* BaAlSiH (P3m1), (0001) biaxial strain, ε = -2.4%: GGA-PBE (remark: doubtful: it includes the strain energy of another functional's geometry) energy relative to the unstrained cell 17.31 meV/atom
* ordered Cd0.5Hg0.5S0.5Se0.5 (P3m1), (0001) biaxial strain, ε = -1%: Stillinger-Weber (force field) (remark: without LO-TO splitting) top optical phonon 361 cm-1
* TaZr2SnSe3S5 (P3m1): PBE+D3(BJ) density of states within about 0.4 eV of the Fermi level 0.436 states/eV per atom
* SnSi5C6 (P3m1): PBE+D3 mean electron mass 0.43 m_e
* ordered Sn0.5Si0.5O2 (Pmma), pressure: 1.5 GPa: r²SCAN volume 21.8 Å³/atom
* ordered Ge0.75Si0.25 (R3m), [0001], [11-20] shear strain component = +1.2%: GFN1-xTB (tight binding) energy relative to the unstrained cell 0.353 meV/atom, shear stress 0.399 GPa
* SnReS4 (P2/m), pressure: 2 GPa: DFT-LDA (remark: doubtful: the average over energy may be far from the value at the Fermi level itself, and can even change the other way) density of states within about 0.2 eV of the Fermi level 0.617 states/eV per atom
* In3GaAl2Sb6 (P3m1), (11-20) biaxial strain, ε = -1.5%: PET-OMat-S (machine-learned potential) energy relative to the unstrained cell 3.891 meV/atom, mean in-plane stress, positive in tension -1.258 GPa
* PtSeTe, 2D sheet, in-plane strain: +1%, biaxial: PBE+D3(BJ) density of states within about 0.2 eV of the Fermi level 0.308 states/eV per atom, energy relative to the unstrained cell 2.278 meV/atom, mean in-plane stress, positive in tension 2.480 N/m
* Sn2GeSi3N8 (Pm): PET-OMAD-S (machine-learned potential) shear modulus (Hill average) 66.76 GPa, Young's modulus (Hill average) 176.3 GPa, Poisson's ratio (Hill average) 0.321, Vickers hardness (empirical estimate) 10.08 GPa, longitudinal speed of sound in a polycrystal 7.290 km/s, transverse speed of sound in a polycrystal 3.747 km/s
* ScCu6Al6 (Immm): GGA-PBE density of states within about 0.4 eV of the Fermi level 0.299 states/eV per atom
* AsSbSeTe2, 2D sheet: GGA-PBE electron affinity 4.26 eV
* YBi2Pb (P4/mmm): BLYP (remark: doubtful: it relaxed to a cell whose proportions differ from the given one's by over 8%) volume 32.9 Å³/atom
* CoPd3 (P4/mmm): GGA-PBEsol density of states within about 0.2 eV of the Fermi level 1.581 states/eV per atom, mean Fermi velocity 1.975 10⁵ m/s, spin polarisation near the Fermi level -58.57 %, largest spin moment on one atom 2.062 μB; vs measured: CoPd3 (phase not stated): ordered moment = 2 μB (for Co, neutron diffraction)
* rock-salt ScN (Fm-3m): GGA-PBE volume 11.5 Å³/atom; vs measured: volume = 11.46 Å³/atom (diffraction)
* Zr2CSn MAX phase, +1.6% uniaxial deformation along [11-20]: rev-vdW-DF2 density of states within about 0.2 eV of the Fermi level 0.391 states/eV per atom
* Pt2Ge (P63/mmc), pressure: 15 GPa: GGA-PBEsol lattice constant a 4.233 Å, lattice constant c 5.511 Å, density 17.98 g/cm³, mean distance to the nearest neighbour 2.548 Å, shortest distance from Ge to its first shell of neighbours 2.444 Å, longest distance from Ge to its first shell of neighbours 2.444 Å
* ordered Ba0.75Sr0.25MoO4 (P1), (010) biaxial strain, ε = -0.75%: r²SCAN volume 16.1 Å³/atom
* Ir2AlSi2 (P-3m1): TPSS density of states within about 0.2 eV of the Fermi level 0.209 states/eV per atom
* PbCdSeTe (R3m), pressure: 3 GPa: HSE theoretical smallest direct gap 1.301 eV
* MoSeTe (P-6m2): rev-vdW-DF2 shear modulus (Hill average) 33.42 GPa, Young's modulus (Hill average) 80.45 GPa, elastic constant C11 151.4 GPa, elastic constant C12 35.85 GPa, elastic constant C13 12.40 GPa
* In2SeS (Pm), -1% uniaxial strain along [100]: HSE06@PBE theoretical band gap 1.24 eV
* ordered HfS1.75Se0.25 (P3m1): r²SCAN+rVV10 volume 22.7 Å³/atom
* Co3NiSi8 (I4/mmm), +2.25% biaxial strain in the (001) plane: revTPSS volume 12.7 Å³/atom